compound, symmetry, system, theory, result, experiment
MgAl2S4, Fd-3m, -, PET-MAD-S 1.6 (machine-learned potential), lattice thermal conductivity (κxx + κyy + κzz)/3 at 300 K 9.766 W/(m K); orientation-averaged phonon thermal conductivity at 300 K for isotopically pure material 9.845 W/(m K), -
CdZnSe2, P-4m2, at 4 GPa, PET-OMat-S (machine-learned potential), lattice thermal conductivity (κxx + κyy + κzz)/3 at 300 K 6.207 W/(m K); κph(300 K) perpendicular to the c axis 6.405 W/(m K); c-axis phonon thermal conductivity κph at T = 300 K 5.808 W/(m K); orientation-averaged phonon thermal conductivity at 300 K for isotopically pure material 6.354 W/(m K), -
low quartz (SiO₂), -, -, PET-OMAD-S (machine-learned potential), lattice thermal conductivity (κxx + κyy + κzz)/3 at 300 K 5.705 W/(m K); κph(300 K) perpendicular to the c axis 4.289 W/(m K); c-axis phonon thermal conductivity κph at T = 300 K 8.536 W/(m K); orientation-averaged phonon thermal conductivity at 300 K for isotopically pure material 5.716 W/(m K), "thermal conductivity 7.5 W/(m K) (low quartz, 298 K, orientation average), thermal conductivity 6.5 W/(m K) (α-quartz, single crystal, in the basal plane), thermal conductivity 10.4 W/(m K) (single crystal, along c, 300 K, TPRC recommended value from compiled measurements)"
cubic GaP, -, under biaxial strain of -0.75% in the (001) plane, PET-OMAD-S (machine-learned potential), lattice thermal conductivity (κxx + κyy + κzz)/3 at 300 K 102.0 W/(m K); κph(300 K) perpendicular to the c axis 100.4 W/(m K); c-axis phonon thermal conductivity κph at T = 300 K 105.1 W/(m K); orientation-averaged phonon thermal conductivity at 300 K for isotopically pure material 114.0 W/(m K), "unstrained GaP (F-43m): thermal conductivity 77 W/(m K) (300 K, handbook value); unstrained GaP (cubic, F-43m): thermal conductivity 0.77 W/(cm K), or 77 W/(m K) (300 K); unstrained GaP (zincblende, F-43m): thermal conductivity 110 W/(m K) (298 K)"
ordered Al₀.₅In₀.₅N, R-3m, -, PET-OMat-S (machine-learned potential), lattice thermal conductivity (κxx + κyy + κzz)/3 at 300 K 8.676 W/(m K); κph(300 K) perpendicular to the c axis 8.770 W/(m K); c-axis phonon thermal conductivity κph at T = 300 K 8.489 W/(m K); orientation-averaged phonon thermal conductivity at 300 K for isotopically pure material 8.683 W/(m K), -
wurtzite ZnO, -, -, PET-OMat-S+D3(BJ) (machine-learned potential), lattice thermal conductivity (κxx + κyy + κzz)/3 at 300 K 47.09 W/(m K); κph(300 K) perpendicular to the c axis 43.44 W/(m K); c-axis phonon thermal conductivity κph at T = 300 K 54.41 W/(m K); orientation-averaged phonon thermal conductivity at 300 K for isotopically pure material 52.40 W/(m K), "thermal conductivity 54 W/(m K) (hexagonal, 300 K, mean over crystal axes), thermal conductivity 60 W/(m K) (wurtzite, in the basal plane), thermal conductivity 54 W/(m K) (single crystal, along c, 300 K)"
MgZn₂O₃, I-4m2, under biaxial strain of -1% in the (100) plane, PET-MAD-S 1.6 (machine-learned potential), lattice thermal conductivity (κxx + κyy + κzz)/3 at 300 K 36.76 W/(m K); κph(300 K) perpendicular to the c axis 41.18 W/(m K); orientation-averaged phonon thermal conductivity at 300 K for isotopically pure material 39.92 W/(m K), -
zinc-blende BeSe, F-43m, at 6 GPa, PET-OMat-S (machine-learned potential), lattice thermal conductivity (κxx + κyy + κzz)/3 at 300 K 133.3 W/(m K); orientation-averaged phonon thermal conductivity at 300 K for isotopically pure material 311.7 W/(m K), -